Simulation summary

1. SrCoSb2S5 (space group P4/mbm): DFT-r2SCAN average volume per atom 23.1 Å3/atom
2. zinc blende manganese mononitride: DFT-PBEsol average volume per atom 9.3 Å3/atom
3. ScHfSi (space group P4/nmm): DFT-r2SCAN average volume per atom 20.1 Å3/atom
4. Sr2HfS4 (space group P2_1/c): r2SCAN+rVV10 average volume per atom 25.8 Å3/atom
5. Y2Ni2O5 (space group P-1): r2SCAN+U average volume per atom 12.3 Å3/atom
6. MgSnSe (space group Imm2): r2SCAN+rVV10 average volume per atom 28.9 Å3/atom
7. BiAuHfTe4 (space group P-3m1): r2SCAN+rVV10 average volume per atom 31.2 Å3/atom
8. Rh3SbTe5 (space group P2_12_12_1): r2SCAN+rVV10 average volume per atom 22.4 Å3/atom
9. PaIr3B2 (space group P6/mmm): DFT-r2SCAN average volume per atom 14.2 Å3/atom
10. MgHfZn2 (space group R3m): DFT-r2SCAN average volume per atom 17.5 Å3/atom
11. MnFeSn (space group Pnma): DFT-r2SCAN average volume per atom 16.1 Å3/atom
12. NaSrCd2GeBi (space group P2_1/m): r2SCAN+rVV10 average volume per atom 26.8 Å3/atom
13. bismuth (Bi) (space group R-3c): DFT-PBEsol average volume per atom 31.2 Å3/atom [lab value: Bi (R-3m): volume 35.38 Å³/atom (diffraction)]
14. Zn2CoF6 (space group Pbcn): r2SCAN+U+rVV10 average volume per atom 11.3 Å3/atom
15. BaLaMnF7 (space group P-1): r2SCAN+U average volume per atom 14.9 Å3/atom
16. ZrTi2C (space group C2/m): DFT-r2SCAN average volume per atom 16.1 Å3/atom
17. Sr7Ni2Pd15 (space group P-3m1): DFT-r2SCAN average volume per atom 19.4 Å3/atom
18. Be2O(CN2) (space group P-4m2): DFT-r2SCAN average volume per atom 8.3 Å3/atom
19. BaCu4O5 (space group Pmma): DFT-r2SCAN average volume per atom 14.9 Å3/atom
20. ZrZnBi2 (space group I4/mcm): r2SCAN+rVV10 average volume per atom 24.0 Å3/atom
21. tantalum trisulfide (TaS3) (space group P-1): r2SCAN+rVV10 average volume per atom 19.0 Å3/atom [lab value: TaS3 (P21/m): volume 18.56 Å³/atom (diffraction)]
22. Ni2TiSiO6 (space group Pm): r2SCAN+U average volume per atom 10.3 Å3/atom
23. BiIr2O7 (space group Imma): r2SCAN+rVV10 average volume per atom 12.6 Å3/atom
24. Sc4Ni2In3Si (space group P2/m): DFT-r2SCAN average volume per atom 19.0 Å3/atom